Ag5SbS4 (Cmc21): calculated and measured properties

Volume. Measurements give 20.80 Å³/atom (diffraction), 21.06 Å³/atom (diffraction) and 20.87 Å³/atom (diffraction). Calculations give 25.23 Å³/atom with vdW-DF2, 22 Å³/atom with HSE06 hybrid DFT, 21.86 Å³/atom with PBE0, 22.33 Å³/atom with DFT (PBE), 20.82 Å³/atom with rev-vdW-DF2, 19.96 Å³/atom with vdW-DF-cx, 19.8 Å³/atom with HSE06+D3, 19.96 Å³/atom with DFT (PBEsol), 22.56 Å³/atom with MACE-MPA-0 (machine-learned potential), 21.32 Å³/atom with r2SCANh, 21.25 Å³/atom with r2SCAN meta-GGA, 20.59 Å³/atom with vdW-DF3-opt2, 20.56 Å³/atom with r2SCAN+rVV10 and 22.69 Å³/atom with SevenNet-0 (machine-learned potential).

Density. In the lab it is 6.271 g/cm³ (stephanite, natural mineral, specific gravity). Calculations give 6.38 g/cm³ with r2SCAN+rVV10, 6.15 g/cm³ with r2SCANh, 6.17 g/cm³ with r2SCAN meta-GGA, 5.87 g/cm³ with DFT (PBE), 6.565 g/cm³ with DFT (PBEsol) and 5.96 g/cm³ with HSE06 hybrid DFT.

Band gap. In the lab it is 1.62 eV (stephanite, powder, diffuse reflectance spectroscopy) and 1.6 eV (stephanite). Calculations give 0.49 eV with AM05, 2.21 eV with PBE0, 1.56 eV with HSE06, on the r2SCAN structure, 4.22 eV with CAM-B3LYP, on the r2SCAN structure, 1.65 eV with DD-r2SCANH with spin-orbit coupling, on the r2SCAN structure, 6.20 eV with LC-ωPBE, on the r2SCAN structure, 0.99 eV with r2SCAN+rVV10, corrected for spin-orbit coupling, 2.51 eV with r2SCAN0, on the r2SCAN structure, 0.61 eV with DFT (PBEsol), 1.01 eV with r2SCAN meta-GGA, 1.53 eV with HSE06, corrected for spin-orbit coupling, 0.54 eV with DFT (PBE), 0.46 eV with DFT-LDA and 1.56 eV with HSE06 hybrid DFT.